## K2EuSiSe5 (P21/c)
B3LYP results
calculated band gap: 2.39 eV
observed: band gap = 2.0 eV (monoclinic)

## Ba2BiFeS5 (Pnma, no. 62)
revPBE+D3 results
volume: 25.2 Å³ per atom
observed: volume = 26.52 Å³/atom (293 K, diffraction)

## KH3Se2O6 (Pbcn)
MS2 results
formation energy: -1.04 eV per atom
observed: formation enthalpy = -1329.1 kJ/mol (polycrystal, 298.15 K, solution calorimetry)

## titanite-type CaSi2O5
rev-vdW-DF2 results
calculated band gap: 4.98 eV

## cubic tin telluride
HSE results
remark: perhaps up to 10% too high, since a strain may close the gap in r²SCAN, which corrects its k-mesh
elastic constant C33: 128 GPa
elastic constant C44: 18.5 GPa
elastic constant C66: 18.5 GPa
observed: C44 = 9.69 GPa (298 K)

## La3CuGeSe7 (P63)
HSE results
calculated least direct gap: 2.29 eV
observed: band gap = 2.0 eV (hexagonal, approximate value)

## A15 Cr3Ir
PBE+D3 results
longitudinal speed of sound: 5.76 km/s
transverse speed of sound: 3.12 km/s
Debye temperature: 446 K
observed: Debye temperature = 449 K (calorimetric, specific heat)

## Hg3AsS4Br (P6_3mc, no. 186)
B3LYP results
remark: it relaxed far from the starting structure
formation energy: -0.20 eV per atom

## chalcopyrite AgFeSe2 (I-42d)
HSEsol results
lattice constant a: 5.880 Å
lattice constant c: 10.920 Å

## Na2MnGe2Se6 (I4/mcm, no. 140)
LDA results
volume: 23.8 Å³ per atom
observed: volume = 26.19 Å³/atom (153 K, diffraction)

## Li2WO3(TeO3) (P2_1/c, no. 14), using the r²SCAN-relaxed structure
B3LYP results
calculated least direct gap: 5.30 eV

## monoclinic potassium hexafluoroyttrate
GGA-PBE results
remark: the highest polar mode's
TO phonon at Γ: 390 cm⁻¹

## LiMgPO4 (Pnma)
revPBE results
volume: 10.7 Å³ per atom
observed: volume = 10.05 Å³/atom (diffraction)

## monoclinic tungsten dioxide
GGA-PBE results
formation energy: -1.91 eV per atom
observed: formation enthalpy = -589.6 kJ/mol (298 K, Kubaschewski thermochemical tables)

## 1:2 ordered perovskite barium magnesium niobate
r2SCANh results
remark: of the electrons alone, at long wavelengths
refractive index: 2.07
birefringence: 0.0298

## demicheleite-(I) (bismuth sulfoiodide)
r2SCAN0 results
calculated band gap: 3.46 eV
observed: optical gap = 1.64 eV (optical absorption)

## chromium gallium carbide (Cr2GaC) (P6_3/mmc, no. 194)
GGA-PBEsol results
remark: in its own antiferromagnetic order
magnetic moment: 0.00 μB per atom

## lawrencite (FeCl2) (R-3m)
r2SCAN+U+rVV10 results
spin moment of Fe: 3.62 μB
observed: ordered moment = 4.4 μB (hexagonal, for Fe, neutron diffraction)

## inverse spinel cobalt gallate (Imma, no. 74)
r²SCAN results
formation energy: -1.82 eV per atom

## L21 Ni2NbAl
GGA-PBEsol results
magnetic moment: 0.00 μB per atom

## K3NaSn3Se8 (P4/nbm, no. 125)
B3LYP results
formation energy: -0.89 eV per atom

## niobium iron antimonide half-Heusler
BEEF-vdW results
elastic constant C33: 303 GPa
elastic constant C44: 64.6 GPa
elastic constant C66: 64.6 GPa

## Gd4GaSbS9 (Aea2, no. 41)
r2SCAN0 results
calculated band gap: 4.05 eV
observed: band gap = 2.41 eV (orthorhombic)

## cubic double perovskite barium magnesium tungstate
HSE06+D3 results
remark: the highest of several
LO phonon at Γ: 738 cm⁻¹